Computed values

1. Co1 Ir1 W2 (I4/mmm): vdW-DF-cx atomic volume 14 Å^3/atom
2. Al4N3P (P3m1), at 3 GPa: r2SCAN atomic volume 12 Å^3/atom
3. Cu3 Ta1 Zn2 (P4/mmm): r2SCAN atomic volume 13 Å^3/atom
4. In1 Rh2 Sn3 (Fmm2): HSE06 atomic volume 19 Å^3/atom
5. Rb1 S2 Y1 (P6_3/mmc), biaxially strained by +1.5% in the (10-10) plane: HSE06 atomic volume 28 Å^3/atom; vs measured: unstrained Rb1 S2 Y1 (R-3m): volume = 26.95 Å³/atom (302 K, diffraction)
6. Mo1 Pt1 Ru1 Ti1 (Ama2): PBEsol atomic volume 15 Å^3/atom
7. In2Ga2Al2Sb5As (P1): MACE-MPA-0 (machine-learned potential) atomic volume 31 Å^3/atom
8. CaSnS2 (P4/mmm), +1.5% biaxial strain in the (001) plane: SevenNet-0 (machine-learned potential) atomic volume 25 Å^3/atom
9. S1 Se1 Sn3 Te3 Zn2 (Cm): r2SCAN atomic volume 31 Å^3/atom
10. AgHg2BSe3S (Pmn21): PET-MAD-S 1.6 (machine-learned potential) atomic volume 23 Å^3/atom
11. CoAg5 (P4/mmm): r2SCAN+rVV10 atomic volume 16 Å^3/atom
12. KTaO3 (Pm-3m), started as Pm-3m: LDA atomic volume 12 Å^3/atom; vs measured: volume = 12.69 Å³/atom (298 K, diffraction)
13. 9R-barium ruthenate: optB88-vdW atomic volume 14 Å^3/atom; vs measured: volume = 13.78 Å³/atom (diffraction)
14. CaLa2TiO6 (R3): SevenNet-l3i5 (machine-learned potential) atomic volume 14 Å^3/atom
15. Ba1 Hf2 O6 Pb1 (Imm2): BEEF-vdW atomic volume 15 Å^3/atom
16. wurtzite cadmium oxide, uniaxial strain ε = -1% along [1-100]: PBEsol atomic volume 16 Å^3/atom; vs measured: unstrained CdO (Fm-3m): volume = 12.94 Å³/atom (diffraction)